{"formula": "CsPbBr3", "sg": "I4/mcm", "xc": "DFT (PBEsol)", "calculated smallest direct gap [eV]": 1.642}
{"formula": "Y5Mn3Sb8", "sg": "R-3m", "xc": "MACE-MPA-0 (machine-learned potential)", "remark": "without LO-TO splitting", "highest zone-center phonon [cm⁻¹]": 190}
{"formula": "C3H3BrO2", "sg": "Cmc21", "case": "under an applied pressure of 4 GPa", "xc": "r²SCAN+D3(BJ)", "volume [Å³ per atom]": 9.9, "measured": "C3H3BrO2 (Cmc21) at ambient pressure: volume 12.01 Å³/atom (100 K, diffraction)"}
{"formula": "Ti2Si2MoC5", "sg": "P3m1", "case": "0% unlike-species pairs, P3m1 ordering", "xc": "DFT (PBEsol)", "volume [Å³ per atom]": 11.8}
{"formula": "Lu2SnO", "sg": "P4/nmm", "case": "+3% uniaxial strain along [110]", "xc": "r2SCAN meta-GGA", "density of states within about 0.2 eV of the Fermi level [states/eV per atom]": 0.118, "energy relative to the unstrained cell [meV/atom]": 10.58, "uniaxial stress, positive in tension [GPa]": 5.671}
{"formula": "Zr5In2C3", "sg": "R-3m", "xc": "r2SCAN meta-GGA", "calculated band gap [eV]": 0.00}
{"formula": "FePb2TaO6", "sg": "I4/m", "xc": "MACE-MPA-0 (machine-learned potential)", "remark": "not the ground state; without LO-TO splitting", "highest zone-center phonon [cm⁻¹]": 759}
{"formula": "UAu2", "sg": "Cmmm", "case": "under biaxial strain of +1% in the (001) plane", "xc": "r²SCAN-L", "magnetic moment [μB per atom]": 0.00}
{"formula": "Na2Ba2UO2S4", "sg": "P-1", "xc": "DFT (PBEsol)", "hole mass (harmonic mean over directions) [m_e]": 1.619}
{"formula": "NaInSe2", "sg": "I-42d", "xc": "DFT (PBEsol)", "electron effective mass [electron masses]": 0.20}
{"formula": "KFeF6", "sg": "R-3", "xc": "DFT (PBEsol)", "largest spin moment on one atom [μB]": 2.354, "median energy of the optical transitions [eV]": 4.863}
{"formula": "MoPd7", "sg": "I4/mmm", "case": "under biaxial strain of -2.25% in the (100) plane", "xc": "HSE06 hybrid DFT", "density of states within about 0.2 eV of the Fermi level [states/eV per atom]": 0.643, "energy relative to the unstrained cell [meV/atom]": 11.60, "mean in-plane stress, positive in tension [GPa]": -5.832}
{"formula": "BaAg2SiO3Se", "sg": "Cmm2", "case": "-2% biaxial strain in the (100) plane", "xc": "revPBE0", "calculated smallest direct gap [eV]": 2.626}
{"formula": "HfMn3Zn8", "sg": "P3m1", "xc": "MACE-MPA-0 (machine-learned potential)", "volume [Å³ per atom]": 14.8}
{"formula": "Al3B2Sb5", "sg": "I-4m2", "case": "-1.5% biaxial strain in the (001) plane", "xc": "HSE06 hybrid DFT", "calculated band gap [eV]": 0.77}
{"formula": "gray As", "sg": "R-3m", "case": "+2.4% biaxial strain in the (0001) plane", "xc": "PET-OMat-S+D3(BJ) (machine-learned potential)", "remark": "without LO-TO splitting", "highest zone-center phonon [cm⁻¹]": 244, "measured": "unstrained As (A7, R-3m): highest zone-centre phonon 257 cm⁻¹ (A1g mode, approximate, Raman spectroscopy)"}
{"formula": "BaSbTe2F", "sg": "P21/c", "xc": "SevenNet-l3i5+D3(BJ) (machine-learned potential)", "formation energy [eV per atom]": -1.59}
{"formula": "Au2N4TeSe", "sg": "P1", "xc": "r2SCAN meta-GGA", "calculated band gap [eV]": 1.20}
{"formula": "Y8C2BiPb3", "sg": "Amm2", "case": "under biaxial strain of -0.8% in the (001) plane", "xc": "r²SCAN+rVV10", "density of states within about 0.4 eV of the Fermi level [states/eV per atom]": 0.451}
{"formula": "CrCo7", "sg": "P4/mmm", "xc": "HLE17", "magnetic moment [μB per atom]": 1.89}
{"formula": "La2YIn3S6", "sg": "C2/m", "case": "under biaxial strain of +0.75% in the (010) plane", "xc": "DFT (PBEsol)", "volume [Å³ per atom]": 26.8}
{"formula": "cubic CaSiO3 perovskite", "sg": "Pm-3m", "case": "under biaxial strain of -2.25% in the (001) plane", "xc": "HSE06 hybrid DFT", "density [g/cm³]": 4.345, "mean distance to the nearest neighbour [Å]": 1.905, "shortest distance from Ca to its first shell of neighbours [Å]": 2.467, "longest distance from Ca to its first shell of neighbours [Å]": 2.523, "strain normal to the (001) plane [%]": 2.122, "measured": "unstrained CaSiO3 (perovskite, Pm-3m): density 4.23 g/cm³ (298 K)"}
{"formula": "H2Ca2O3", "sg": "P-3m1", "xc": "ωB97X", "onset of strong absorption (10 per μm) [eV]": 11.14, "reflectance at 589 nm [%]": 4.063, "refractive index at 589 nm": 1.505, "extinction coefficient at 589 nm": 0.000, "refractive index at 193 nm": 1.569, "extinction coefficient at 193 nm": 0.000}
{"formula": "Ti5Rh3", "sg": "Im-3m", "xc": "DFT (PBEsol)", "bulk modulus [GPa]": 186}
{"formula": "MnCoGe", "sg": "P63/mmc", "case": "uniaxial [11-20] strain of -2.25%, laterally clamped", "xc": "DFT (PBEsol)", "calculated band gap [eV]": 0.00}
{"formula": "NbCoCu4", "sg": "F-43m", "xc": "MACE-MPA-0 (machine-learned potential)", "lowest optical phonon at the zone centre (negative if imaginary) [cm⁻¹]": 71.86}
{"formula": "Nb2CoTa5", "sg": "Imm2", "xc": "HSE06 hybrid DFT", "calculated band gap [eV]": 0.00}
{"formula": "Sr4In2Zn6Sn3Ge5", "sg": "Fmm2", "xc": "DFT (PBEsol)", "volume [Å³ per atom]": 22.6}
{"formula": "TaRu2RhAl2", "sg": "P4mm", "xc": "DFT (PBEsol)", "formation energy [eV per atom]": -0.69}
{"formula": "Pb5SnTe6", "sg": "C2/m", "xc": "r2SCAN meta-GGA", "volume [Å³ per atom]": 34.5}
{"formula": "SrMnBi2", "sg": "I-4m2", "case": "under an applied pressure of 3 GPa", "xc": "SevenNet-l3i5 (machine-learned potential)", "volume [Å³ per atom]": 27.8, "measured": "SrMnBi2 (I4/mmm) at ambient pressure: volume 30.32 Å³/atom (diffraction)"}
{"formula": "MgZn7S5Se3", "sg": "P3m1", "xc": "SevenNet-0 (machine-learned potential)", "shear modulus (Hill average) [GPa]": 25.51, "Young's modulus (Hill average) [GPa]": 67.44, "elastic constant C11 [GPa]": 98.81, "elastic constant C12 [GPa]": 49.16, "elastic constant C13 [GPa]": 39.80, "elastic constant C33 [GPa]": 112.6}